Calculated properties

When monoclinic Cu2GeS3 (space group Cc) is calculated with PBEsol (remark: doubtful: the gap is so narrow that the bands may be crossed or inverted), the calculated band gap is 0.14 eV. When it is measured, the band gap is 1.59 eV (exciton photoluminescence). When cubic Na₃InF₆ (space group Fm-3m) is calculated with r2SCAN, the calculated band gap is 5.73 eV. We ran PBE+D3(BJ) on PbGeCS (space group P3m1) (-0.5% biaxial strain in the (0001) plane) and found that its calculated band gap is 0.00 eV. We ran GW (G0W0 from PBEsol) on anatase TiO₂ (space group I4₁/amd) (uniaxial [110] strain of -0.5%) and found that its calculated band gap is 3.64 eV. When unstrained TiO2 (anatase, I41/amd) is measured, the band gap is 3.2 eV (bulk). We ran PBE0@PBE on monoclinic SnSSe (space group C2/m) (uniaxial [010] strain of -1%) and found that its calculated band gap is 1.98 eV. When SnSSe (alloy, P-3m1) is measured, the band gap is 1.59 eV (nanostructure, diffuse reflectance). When rhombohedral ZnBi₂GeO₆ (space group R3) is calculated with HSEsol, the calculated band gap is 4.25 eV. When cubic KNaO (space group F-43m) (under an applied pressure of 15 GPa) is calculated with PBE, the calculated band gap is 2.56 eV. We ran HSE06 on a 2D sheet of Hf₂Zr₂Se₄Te₃S (uniaxially strained by +2% along a shortest lattice vector) (remark: doubtful: the step to a band edge, which was taken from another method's bands, may not hold here) and found that its calculated band gap is 0.24 eV. We ran HSE06@PBE on cubic Rb₂SiF₆ (space group Fm-3m) and found that its calculated band gap is 9.58 eV. When L10 FePt (space group P4/mmm) (at 10 GPa) is calculated with r2SCAN, the calculated band gap is 0.00 eV. We ran PBEsol on NaAgCl2 (space group P-3m1) (-1.5% biaxial strain in the (0001) plane) and found that its calculated band gap is 1.50 eV. When zinc-blende ZnTe ((110) plane strained biaxially by +1.5%, remaining dimensions unchanged) is calculated with WC, the calculated band gap is 1.00 eV. In the lab, unstrained ZnTe (F-43m) shows a band gap of 2.39 eV (2 K). When GaInAsBi (space group P3m1) is calculated with PBEsol, the calculated band gap is 0.00 eV. When cubic LaSi₂ (space group P4₁32) is calculated with LDA (VWN), the calculated band gap is 0.00 eV. When LaSi2 (tetragonal, I41/amd) is measured, the band gap is 0 eV (a metal, no gap). We ran PBEsol on tetragonal HfGeTiSiO₈ (space group I-4m2) and found that its calculated band gap is 1.09 eV. When TiAl (space group P-6m2) (at 8 GPa) is calculated with AM05, the calculated band gap is 0.00 eV. Measurements on TiAl (P4/mmm) at ambient pressure find a band gap of 0 eV (metallic, no gap). We ran rVV10 on monoclinic SiSI₂ (space group C2/m) and found that its calculated band gap is 0.00 eV. We ran PBEsol on rutile SnO₂ (+3.38% [100]/[001] shear strain) and found that its calculated band gap is 0.87 eV. As measured, unstrained SnO2 (rutile, P42/mnm) has a band gap of 3.7 eV (0 K). When rhombohedral LiAgTa₂O₆ (space group R32) (ε_biax = -1.5% in the (0001) plane) is calculated with HSE06@PBE, the calculated band gap is 3.87 eV. When monoclinic Na₄ZrCO₆ (space group C2) (ε_biax = +3% in the (010) plane) is calculated with PBE, the calculated band gap is 3.32 eV. When monoclinic Ga₄P₃As (space group Cm) (uniaxial [010] strain of +1.5%) is calculated with HSE06@PBE, the calculated band gap is 1.84 eV. Experimentally, GaP0.75As0.25 (alloy, F-43m) has a band gap of 2.12 eV (300 K, indirect, single-crystal epitaxial film, optical measurement). When zinc-blende BP (space group F-43m) (+2.4% biaxial strain in the (110) plane) is calculated with GW (G0W0 from PBE), the calculated band gap is 1.79 eV. In the lab, unstrained BP (zinc blende, F-43m) shows a band gap of 2.0 eV. When monoclinic ZnSiS₃ (space group Cc) (uniaxial [001] strain of -1.5%) is calculated with PBEsol+D3(BJ), the calculated band gap is 2.39 eV. We ran mBJ on zinc-blende InSb (ε_biax = -2% in the (111) plane) and found that its calculated band gap is 0.17 eV. Experiment gives unstrained InSb (zincblende, F-43m) a band gap of 0.18 eV (298 K).